Task: estimate the MACE-MPA-0 (machine-learned potential) result for palladium sulfide (PdS) (P42/mmc, No. 131).
Answer: elastic modulus C44 13.79 GPa, Poisson's ratio from the Hill-averaged bulk and shear moduli 0.396, longitudinal wave speed cL in a polycrystal 4.665 km s⁻¹, isotropic aggregate VS 1.937 km s⁻¹ and Debye temperature ΘD from the average sound velocity 243.1 K

Task: estimate the PET-MAD-S 1.6 (machine-learned potential) result for ordered ZnSe0.2Te0.8 (I-4, No. 82).
Answer: elastic modulus C44 33.60 GPa

Task: estimate the DFT (PBEsol) result for ordered Mg0.5Zn0.5O (P3m1, No. 156).
Answer: elastic modulus C44 43.11 GPa, Poisson's ratio from the Hill-averaged bulk and shear moduli 0.352, longitudinal wave speed cL in a polycrystal 6.635 km s⁻¹, isotropic aggregate VS 3.167 km s⁻¹ and Debye temperature ΘD from the average sound velocity 465.4 K

Task: estimate the Stillinger-Weber (force field) result for ordered ZnS0.4Se0.4Te0.2 (I-4m2, No. 119).
Answer: elastic modulus C44 31.31 GPa, Poisson's ratio from the Hill-averaged bulk and shear moduli 0.339, longitudinal wave speed cL in a polycrystal 5.045 km s⁻¹, isotropic aggregate VS 2.491 km s⁻¹ and Debye temperature ΘD from the average sound velocity 293.4 K

Task: estimate the MACE-MPA-0 (machine-learned potential) result for Fe2Co2PdPtMnNi (R3m).
Answer: elastic modulus C44 53.91 GPa, Γ-point frequency of the computational cell's topmost phonon branch 246.8 cm^-1 and E_mix (ref. Fe2Co2PdPtNi2 and Fe2Co2PdPtMn2, both R3m) 3.179 meV/atom

Q: What does PET-OMat-S (machine-learned potential) give for KTiPBr (R3m, No. 160)?
A: The elastic modulus C44 is 17.02 GPa, the Poisson's ratio from the Hill-averaged bulk and shear moduli is 0.296, the longitudinal wave speed cL in a polycrystal is 4.169 km s⁻¹, the isotropic aggregate VS is 2.245 km s⁻¹ and the Debye temperature ΘD from the average sound velocity is 255.0 K.

Q: What does MACE-MPA-0 (machine-learned potential) give for Si5C3Ge2 (I-4m2) (remark: doubtful: it relaxed to a cell whose proportions differ from the given one's by over 8%)?
A: The elastic modulus C44 is 60.37 GPa, the Poisson's ratio from the Hill-averaged bulk and shear moduli is 0.314 and the theoretical Vickers hardness (Hv, empirical model) is 8.446 GPa.

Q: What does GFN1-xTB (tight binding) give for Sn2Ge3Si3 (R3m)?
A: The elastic modulus C44 is 24.33 GPa.

Task: estimate the PET-OMat-S (machine-learned potential) result for Hf5CP4 (I4/m, No. 87).
Answer: elastic modulus C44 57.93 GPa, Γ-point frequency of the computational cell's topmost phonon branch 524.0 cm^-1, Poisson's ratio from the Hill-averaged bulk and shear moduli 0.252, longitudinal wave speed cL in a polycrystal 5.022 km s⁻¹, isotropic aggregate VS 2.891 km s⁻¹ and Debye temperature ΘD from the average sound velocity 372.1 K

Task: estimate the PET-OMat-S (machine-learned potential) result for ordered NaTa0.5Nb0.5S3 (R3, No. 146).
Answer: elastic modulus C44 9.97 GPa, Γ-point frequency of the computational cell's topmost phonon branch 395.9 cm^-1, Poisson's ratio from the Hill-averaged bulk and shear moduli 0.327, longitudinal wave speed cL in a polycrystal 3.843 km s⁻¹, isotropic aggregate VS 1.949 km s⁻¹ and Debye temperature ΘD from the average sound velocity 227.5 K

Task: estimate the SevenNet-l3i5+D3(BJ) (machine-learned potential) result for chalcopyrite AgGaTe2.
Answer: elastic modulus C44 7.47 GPa, Poisson's ratio from the Hill-averaged bulk and shear moduli 0.407, longitudinal wave speed cL in a polycrystal 3.052 km s⁻¹, isotropic aggregate VS 1.206 km s⁻¹ and Debye temperature ΘD from the average sound velocity 130.7 K
Measurements on it find a longitudinal speed of sound of 2.99 km/s and a Debye temperature of 212 K (chalcopyrite).

Q: What does SevenNet-l3i5 (machine-learned potential) give for InCu3O2 (R-3m)?
A: The elastic modulus C44 is 10.07 GPa, the Poisson's ratio from the Hill-averaged bulk and shear moduli is 0.404, the longitudinal wave speed cL in a polycrystal is 3.352 km s⁻¹, the isotropic aggregate VS is 1.347 km s⁻¹ and the Debye temperature ΘD from the average sound velocity is 182.3 K.

Q: What does EAM (force field) give for intermetallic Fe7CoNi6 (P4/mmm, No. 123)?
A: The elastic modulus C44 is 100.4 GPa and the Poisson's ratio from the Hill-averaged bulk and shear moduli is 0.337.

Q: What does PET-OMat-S (machine-learned potential) give for intermetallic CoRhAg2Cu4 (P4/nmm, No. 129)?
A: The elastic modulus C44 is 73.47 GPa and the Γ-point frequency of the computational cell's topmost phonon branch is 223.9 cm^-1.

Q: What does LDA+SOC give for ordered W0.5Mo0.5Se2 (P-6m2, No. 187)?
A: The elastic modulus C44 is 20.76 GPa and the Poisson's ratio from the Hill-averaged bulk and shear moduli is 0.194.

Task: estimate the DFT (PBE) result for ordered In0.8Al0.2P0.2As0.8 (R3m, No. 160).
Answer: elastic modulus C44 25.09 GPa, Poisson's ratio from the Hill-averaged bulk and shear moduli 0.274, theoretical Vickers hardness (Hv, empirical model) 4.283 GPa, longitudinal wave speed cL in a polycrystal 4.315 km s⁻¹, isotropic aggregate VS 2.407 km s⁻¹ and Debye temperature ΘD from the average sound velocity 263.7 K